Mg2TeSe (P4/mmm) was studied in LDA, where its computed band gap equals 0.63 eV. Within r²SCAN, the (11-20) surface plane of rhombohedral Pt3Cu4Al (R3m, no. 160) (5.4 Å film) is found to have a mean nearest-neighbour distance of 2.470 Å, a slab thickness between the outermost nuclei of 4.336 Å and a minimum distance between any two atoms of 2.383 Å. Within optB88-vdW, neutral B in an interstitial position in hexagonal CuIn (P63/mmc, no. 194) (24-atom cell) (remark: doubtful) is found to have a N(E) within ~0.4 eV of E_F of 0.337 states/eV per atom. Within BEEF-vdW, Cd substituting for Ag in AgCu4Al3 (Pmma) (1 in 4) (remark: doubtful: it includes the strain energy of another functional's geometry) is found to have a substitution energy of 0.38 eV. Within r2SCAN+SOC, the (110) surface plane of tetragonal CaLa5 (P4/mmm, no. 123) (10.3 Å film) (remark: doubtful: it includes the strain energy of another functional's geometry) is found to have a surface formation energy of 0.72 J/m2. rhombohedral Hf2WCr3 (R-3m, no. 166) was studied in optB86b-vdW (remark: doubtful: it includes the strain energy of another functional's geometry), where its E_f equals -0.10 eV per atom. Within HSE06, the (100) surface plane of tetragonal Be3ZnO4 (I-42m, no. 121) (8.0 Å film) is found to have an electron affinity of 5.65 eV. Within HISS, the (110) surface plane of tetragonal Sn2GeSi (I-42d, no. 122) (6.4 Å film, hydrogen-capped) is found to have a computed band gap of 2.10 eV. Within r²SCAN, Bi substituting for Fe (13-fold site) in Fe5Al8 (I-43m) (1 in 10) is found to have a N(E) within ~0.4 eV of E_F of 0.427 states/eV per atom, an electron spin polarization in an energy window around E_F of -21.67 %, a cell spin magnetic moment of 16.32 Bohr magnetons and a maximum atom-resolved spin moment of 2.387 Bohr magnetons. Measurements on bulk ThNF (R-3m) find a band gap of 3.0 eV (approximate experimental value). The (10-10) surface plane of rhombohedral thorium nitride fluoride (R-3m, no. 166) (3.4 Å film) was studied in HSE06, where its computed band gap equals 2.18 eV. When undoped MgTiO3 (geikielite, R-3) is measured, the band gap is 3.7 eV. Within r2SCAN+D3(BJ), Cd replacing Ti in geikielite (magnesium titanate) (R-3, no. 148) (7.14% Cd) is found to have a computed largest spacing between adjacent energy levels near the Fermi level of 3.024 eV and a computed HOMO-LUMO gap of 0.894 eV. Within HSE06, the neutral Cl vacancy in a sheet of Ag2HfCl6 (36-atom cell, from the pure elements) (remark: doubtful: it includes the strain energy of another functional's geometry) is found to have a defect formation enthalpy ΔH_f of 3.50 eV.